Benchmark for YNiSi3 (Cmmm)

Superconducting temperature: calculated: DFT-r2SCAN 1.3 K; r2SCAN, by Allen and Dynes formula 1.4 K; r2SCAN, by McMillan's formula 1.4 K | lab: 1.36 K (by magnetisation, heat capacity and resistivity, on single crystals)
Debye temperature: calculated: PBE+D3 571 K; DFT-PBE 552 K; vdW-DF3-opt2 559 K; r2SCAN+D3 585 K; r2SCANh 590 K; DFT-PBEsol 571 K; DFT-r2SCAN 577 K; DFT-HSE06 586 K; BLYP 506 K; r2SCAN+D4 581 K; PBE0 590 K; BEEF-vdW 552 K; HSE06+D3 610 K; DFT (LDA) 582 K | lab: 466 K (orthorhombic Cmmm, single crystal, calorimetric, thermal relaxation calorimetry)
Electron-phonon coupling: calculated: DFT-r2SCAN 0.49 | lab: 0.43 (orthorhombic Cmmm, single crystal, by McMillan's formula, specific heat and Tc)
Band gap: calculated: DFT-PBE 0.00 eV; DFT-r2SCAN 0.00 eV; DFT-PBEsol 0.00 eV; r2SCAN+rVV10 0.00 eV; LAK 0.00 eV | lab: 0 eV (a metal, no gap)